PET-OMAD-S (machine-learned potential) run on Au5Sn (space group R32, #155), shear strain of +1.5% between the [0001] and [1-100] directions finished: total energy per atom referenced to zero strain = 0.097 meV per atom, shear stress τ = 0.165 GPa
r²SCAN+rVV10 run on Ge3Bi2Se6 (space group R3m) finished: a = 3.971 Å, unit-cell edge length c = 62.00 Å, D_calc = 6.527 g cm⁻³, mean nearest-neighbour distance = 2.741 Å, d_min(Se–first shell) = 2.616 Å, longest center-to-vertex distance in the Se coordination polyhedron = 3.199 Å
PET-OMat-S (machine-learned potential) run on Hf4NbWN6 (space group Amm2, #38) finished: wavenumber of the lowest-lying optical phonon at the Brillouin zone centre (negative if imaginary) = 120.5 1/cm
r²SCAN run on Zn2In3MnS8 (space group R-3m, #166) finished: D_calc = 4.491 g cm⁻³, mean nearest-neighbour distance = 2.421 Å, a = 7.464 Å, unit-cell edge length c = 18.09 Å, mean Zn-site bond distance (CN = 4) = 2.367 Å
r²SCAN-L run on Ti4MoAl3 (space group P4/mmm) finished: DOS within ~0.2 eV of EF = 0.725 states/eV per atom
PBEsol+DMFT run on V3Al (space group P4/mmm, #123) finished: maximum PM-phase persistent d-shell moment = 0.314 μB, max. instantaneous d moment = 1.946 μB, quasiparticle mass renormalisation = 1.377
r²SCAN run on V5Ta (space group P-62m) finished: enthalpy of formation = 0.30 eV/atom
EAM (force field) run on Ti2Ta2AgCu5 (space group P4mm) (remark: doubtful: it relaxed to a cell whose proportions differ from the given one's by over 8%) finished: cell volume per atom = 15.0 Å3/atom
LDA run on MoPt2 (space group Immm, #71), under 4 GPa finished: computed VBM–CBM gap = 0.00 eV
HSE run on palmierite-type Ba3Nb2O8 finished: computed Eg (direct) = 6.252 eV
GGA-PBEsol run on Ti5Ir4Al (space group P4/mmm, #123) finished: cell volume per atom = 14.9 Å3/atom
r²SCAN+rVV10 run on hexagonal close-packed Rb finished: cell volume per atom = 92.6 Å3/atom [observed: Rb (Im-3m): volume = 88.23 Å³/atom (77 K, diffraction)]
LDA run on PtAg3Ga4 (space group R3) finished: DOS within ~0.2 eV of EF = 0.391 states/eV per atom
GGA-PBEsol run on RbScTe2 (space group P63/mmc, #194) finished: directionally averaged hole effective mass (harmonic mean) = 0.312 m₀, arithmetic mean of the Voigt and Reuss shear moduli = 18.85 GPa, Young's modulus (Voigt–Reuss–Hill average) = 47.40 GPa, elastic stiffness coefficient c11 = 55.01 GPa, elastic stiffness coefficient c12 = 21.03 GPa
rev-vdW-DF2 run on GeSb2Te4 (space group I-4m2, #119) finished: computed VBM–CBM gap = 0.00 eV
LDA run on Mg4Pt3Cd (space group P4/mmm, #123) finished: DOS within ~0.2 eV of EF = 0.314 states/eV per atom
RS-DDH run on Ga2Zn2O5 (space group P-3m1) finished: computed VBM–CBM gap = 3.83 eV
GGA-PBEsol run on Pb6S2SeTe3 (space group C2/m, #12), +1.5% (001) biaxial strain, out-of-plane dimension fixed finished: computed Eg (direct) = 0.505 eV
HISS run on Re3Si (space group Fm-3m, #225) (remark: without LO-TO splitting) finished: highest optical phonon frequency at Γ = 255 1/cm
PET-MAD-S 1.6 (machine-learned potential) run on Cs2TiF2Br2Cl2 (space group Fmmm, #69) finished: enthalpy of formation = -2.53 eV/atom
rev-vdW-DF2 run on NbPtS2Se2 (space group R3m, #160), under 3 GPa finished: DOS within ~0.2 eV of EF = 0.488 states/eV per atom
r²SCAN run on Ca2MgTe3 (space group Immm, #71) finished: speed of sound (shear waves, polycrystal) = 2.460 km s⁻¹, θD^el = 259.9 K
TM run on Ir3Fe3Pd (space group Cmcm, #63), under 3 GPa finished: net spin moment = 0.00 μB per atom
SevenNet-0 (machine-learned potential) run on Mn2VS4 (space group C2/m, #12) finished: enthalpy of formation = -0.68 eV/atom
PET-OMat-S (machine-learned potential) run on CuAg5Sn2 (space group Pm, #6) finished: bulk modulus B = 75 GPa
MS2 run on FeIr3 (space group Pm-3m) (remark: doubtful: the cell isn't fully relaxed) finished: cell volume per atom = 13.1 Å3/atom
PET-OMat-S (machine-learned potential) run on Ru3Cu2Si5 (space group R-3m, #166) finished: elastic stiffness coefficient c11 = 210.7 GPa, elastic stiffness coefficient c12 = 178.9 GPa, elastic stiffness coefficient c13 = 153.3 GPa, elastic stiffness coefficient c33 = 253.2 GPa, elastic stiffness coefficient c44 = -20.59 GPa
HSE run on GeSi2 (space group P-3m1, #164), +2.4% biaxial strain parallel to (0001) finished: lattice strain perpendicular to the (0001) planes = -0.649 %
HSE06+D3(BJ) run on TaNbSe (space group P4mm, #99), P4mm-type order, 27% pairs of dissimilar atoms finished: DOS within ~0.4 eV of EF = 0.472 states/eV per atom
r²SCAN+SOC run on Zr2Ti2Hg (space group Cmmm, #65) (remark: doubtful: it includes the strain energy of another functional's geometry) finished: enthalpy of formation = -0.07 eV/atom
r²SCAN run on In7P2As3Sb2 (space group R3m, #160), +0.5% [0001] uniaxial strain finished: total energy per atom referenced to zero strain = 0.207 meV per atom, uniaxial stress (tension positive) = 0.462 GPa
r²SCAN run on Zr2TaMn3 (space group P4/mmm, #123), +0.8% [001] uniaxial strain finished: DOS within ~0.2 eV of EF = 1.148 states/eV per atom, max. atomic spin moment ms = 3.006 μB